First-principles data

compound, symmetry, case, lab value, theory, result
Ti₂Ni₂MgO₈, Cmce, -, -, r2SCAN, maximum spin magnetic moment on a single atom 1.030 μ_B
InGa3TeSe3, P3m1, -, -, r2SCAN+D3(BJ)-ATM, incompressibility 27 GPa
ZrCl₄, P2/c, lattice parameters set to SnCl₄ values, -, PBE, calculated band gap 3.52 eV
K2NiF4-type SnSr₂O₄, I4/mmm, -, -, rigid-ion Morse (force field), average volume per atom 15.0 Å^3/atom
LaPt3B, P6/mmm, +1.6% biaxial strain in the (0001) plane, -, r2SCAN, a-axis length 5.539 angstrom; unit-cell parameter c 6.628 angstrom; theoretical density 13.86 g/cc; average nearest-neighbor distance 2.431 angstrom; d_min(Pt–first shell) 2.232 angstrom; longest Pt–neighbour distance in the first coordination sphere 2.232 angstrom
GeSe, -, "sheet, +0.75% biaxial strain in its plane", -, HSE06, calculated band gap 1.60 eV
Nb₂ZrHfN₄, P2/m, -, -, r2SCAN+rVV10, mean density of states in a window of roughly ±0.2 eV centred on EF 0.333 states/eV per atom
AlB₃N₄, P-4m2, "biaxial ε∥ = -3%, (110) plane", -, PBE, average volume per atom 6.7 Å^3/atom
NbTi₃HfN₅, I4mm, -, -, PET-OMat-S (machine-learned potential), Voigt–Reuss–Hill shear modulus 139.3 GPa; isotropic Young's modulus in the Voigt–Reuss–Hill (VRH) scheme 356.7 GPa; C11 458.3 GPa; C12 208.8 GPa; C13 156.4 GPa; C33 475.7 GPa
wurtzite BP, P6₃mc, -, "BP (F-43m): band gap 2.2 eV (powder, optical spectroscopy)", PBEsol, calculated band gap 0.83 eV
GeO, -, two-dimensional structure, -, HSE06@PBE, calculated band gap 3.67 eV
Ge₅SnN₈, I-4, -, -, PBEsol, lowest q = 0 optical phonon frequency ν_opt (minus sign if imaginary) 104.0 cm⁻¹; average ε∞ 6.137; directionally averaged long-wavelength refractive index 2.477